Computed values

crystal & space group & case & functional & calculated E$_{gap}$ [eV] & experimental value \\
\hline
rock-salt RbBr & Fm-3m & - & GW (G0W0 from PBE) & 7.0 & optical gap 6.6 eV (lowest absorption peak) \\
tetragonal InPS$_{4}$ & I-4, #82 & - & DFT-r2SCAN & 2.9 & band gap 3.44 eV \\
GaAlSb2 & P-4m2 & +1.2% biaxial strain in the (001) plane & HSE06@PBE & 0.8 & - \\
trigonal InAlP$_{2}$ & P3m1, #156 & - & DFT-HSE06 & 2.2 & In0.5Al0.5P (zincblende random alloy, F-43m): smallest direct gap 2.6 eV (film, low-temperature optical absorption) \\
K2S & Fm-3m & at 8 GPa & HSE06@PBE & 4.0 & - \\
rhombohedral MgGeN$_{2}$ & R-3m, #166 & - & GW (G0W0 from PBE) & 3.6 & MgGeN2 (Pna21): band gap 4.28 eV (film, optical transmittance) \\
rock-salt NaCl & Fm-3m, #225 & - & revTPSS & 5.4 & band gap 8.97 eV \\
half-Heusler ScNiSb & - & +0.5% (111) biaxial strain & DFT-HSE06 & 0.4 & unstrained ScNiSb (F-43m): band gap 0.38 eV (Arrhenius fit of resistivity) \\
trigonal GeSi$_{3}$ & P3m1, #156 & +0.8% (0001) biaxial strain & GW (G0W0 from PBE) & 0.8 & - \\
cubic CdTe & - & +2% equibiaxial strain in (001), other strain components zero & HSE06@PBE & 1.3 & unstrained CdTe (F-43m): band gap 1.45 eV (bulk) \\
GaBAs2 & R3m & +3% uniaxial strain along [0001], other dimensions held & DFT-HSE06 & 0.8 & - \\
rhombohedral Ru$_{5}$Ir & R32, #155 & - & DFT-PBE & 0.0 & - \\